First-principles data

rVV10 gives SeOF2 (P21/m) a volume of 15.7 A^3/atom. As measured, SeOF2 (Pca21) has a volume of 16.44 Å³/atom (diffraction).
SevenNet-l3i5 (machine-learned potential) predicts that AuVS2 (R-3m) has a bulk modulus B of 76 GPa.
HSE06 predicts that Pb2Ge2STe3 (R3m) (+2.4% biaxial strain in the (0001) plane) has an a-axis lattice constant of 4.383 angstrom, a lattice parameter c of 43.13 angstrom, a D_calc of 6.764 g cm⁻³, a mean nearest-neighbour (NN) spacing of 2.936 angstrom, a shortest S–neighbor distance in the first coordination shell of 2.853 angstrom and a longest center-to-vertex distance in the S coordination polyhedron of 3.077 angstrom.
PBEsol predicts that Hf3VSi2 (Cmmm) (remark: doubtful: the average over energy may be far from the value at the Fermi level itself, and can even change the other way) has an electronic DOS in a window of about ±0.4 eV centered on the Fermi energy of 0.682 states/eV per atom.
r2SCAN gives Nb2VRh (P4/mmm) (+4.5% equibiaxial strain in (001)) (remark: without LO-TO splitting) a highest-frequency Γ mode without LO–TO splitting of 265 cm-1.
r2SCAN predicts that Ti3HfAl2C2 (P3m1) has an enthalpy of formation of -0.80 eV atom⁻¹.
PBEsol gives ReAlPb (P4/nmm) an electronic DOS in a window of about ±0.2 eV centered on the Fermi energy of 0.622 states/eV per atom, a C11 of 121.0 GPa, a C12 of 133.2 GPa, a C13 of 45.55 GPa, a C33 of 90.82 GPa and a C44 of 19.13 GPa.
PBEsol gives Co2FeAl (Fm-3m) (-1% biaxial strain in the (001) plane) a lowest zone-center optical phonon frequency (negative if imaginary) of 249.3 cm-1.
PET-OMat-S (machine-learned potential) predicts that IrNiSn4 (R-3m) has a C44 of 36.61 GPa, a ν_H of 0.352, a longitudinal sound speed in the polycrystalline material of 3.702 km/s, a transverse elastic wave velocity in the polycrystal of 1.769 km/s and a Debye temperature from elastic constants of 213.0 K.
PBEsol gives fluorite-type CoSi2 (Fm-3m) (-1% biaxial strain in the (111) plane) an electronic DOS in a window of about ±0.2 eV centered on the Fermi energy of 0.340 states/eV per atom, an avg. Fermi velocity v_F of 7.466 10⁵ m/s, a ħω_p (directional average) of 6.515 eV, a ħω_p,ab of 6.547 eV, a c-axis unscreened plasma energy of 6.451 eV and a mean ρ_0 × λ over crystal directions of 9.164 10⁻¹⁶ Ω m². In the lab, unstrained CoSi2 (Fm-3m) shows a plasma energy of 5.8 eV (optical).
r2SCAN gives ZrAl2Ga (I4/mmm) (remark: without LO-TO splitting) a highest-frequency Γ mode without LO–TO splitting of 305 cm-1.
SG4 gives Cu2P (Fm-3m) (remark: without LO-TO splitting) a highest-frequency Γ mode without LO–TO splitting of 299 cm-1.
r2SCAN predicts that Cu2MoBr6 (R-3) (-2.4% equibiaxial strain in (0001)) has a net spin moment of 0.22 μB per atom.
PBEsol gives SnSi3 (Pmmn) (-4.5% uniaxial strain along [010]) a strain energy of 19.39 meV atom⁻¹ and a uniaxial stress σ (positive in tension) of -6.001 GPa.
HSE06 gives LuScAu2O6 (P2/m) a calculated band-gap energy of 1.60 eV.
PBEsol predicts that Mn2Ge (P63/mmc) (+1% biaxial strain in the (0001) plane) has a net spin moment of 1.39 μB per atom.
PBEsol predicts that In2S3 (Imm2) (+1% [100] uniaxial strain) (remark: without LO-TO splitting) has a highest-frequency Γ mode without LO–TO splitting of 348 cm-1. In experiments on unstrained In2S3 (tetragonal defect spinel, I41/amd), the highest zone-centre phonon is 367 cm⁻¹ (Raman scattering).
HSE06+D3 gives TeS2 (R-3m) (+3.6% uniaxial strain along [11-20], other dimensions held) a mean nearest-neighbour (NN) spacing of 2.658 angstrom, a shortest S–neighbor distance in the first coordination shell of 2.658 angstrom and a longest center-to-vertex distance in the S coordination polyhedron of 2.675 angstrom.
rSCAN gives LaYS2 (R3m) a calculated band-gap energy of 0.00 eV.
PBEsol gives Tl4H3F (I4/mmm) (with the lattice vectors of K4H3F) (remark: without LO-TO splitting) a highest-frequency Γ mode without LO–TO splitting of 372 cm-1.
SevenNet-l3i5 (machine-learned potential) gives MgLa3Y2 (P4/mmm) an enthalpy of formation of -0.02 eV atom⁻¹.
r2SCAN predicts that Al4NAs2P (I-4) has a D_calc of 3.428 g cm⁻³, a mean nearest-neighbour (NN) spacing of 2.127 angstrom, an a-axis lattice constant of 5.308 angstrom, a lattice parameter c of 10.41 angstrom and an average distance from the P site to its 4 nearest neighbors of 2.352 angstrom.
LDA gives MgCu2InGaS5 (Cm) (remark: doubtful: it includes the strain energy of another functional's geometry) a mixing energy relative to MgCu2In2S5 and MgCu2Ga2S5 in the Cm structure of 2.172 meV atom⁻¹.
HSE06 gives L12 Ni3Co (Pm-3m) a net spin moment of 1.08 μB per atom. As measured, Ni3Co (Fm-3m) has a saturation moment per atom of 0.9 μB (extrapolated to 0 K and infinite field, magnetic induction).
rVV10 predicts that Sn2ZnO2Cl2 (C2/m) has a volume of 19.9 A^3/atom.
PBEsol predicts that SrBiAs (Cmcm) has an electronic DOS in a window of about ±0.2 eV centered on the Fermi energy of 0.372 states/eV per atom.
HSE06 predicts that Ba3Pd3Zn3CdSi2 (Cm) has a calculated band-gap energy of 0.00 eV.
AM05 gives Pd2Te (P63/mmc) an electronic DOS in a window of about ±0.2 eV centered on the Fermi energy of 0.596 states/eV per atom.
AM05 gives InAl3As3P (Pm) a calculated min. direct gap of 1.264 eV.
HSE06+BSE predicts that Na2PbI4 (Cmmm) has a refractive index n at 589 nm with electron-hole interaction of 2.458.
LDA predicts that InF3 (R-3c) (remark: doubtful: it relaxed to a cell whose proportions differ from the given one's by over 8%) has a volume of 13.1 A^3/atom. In experiments on it, the volume is 15.19 Å³/atom (diffraction).
PBEsol gives Cd5ZnSeS3Te2 (Cm) (-3% (010) biaxial strain, out-of-plane dimension fixed) a calculated band-gap energy of 0.64 eV.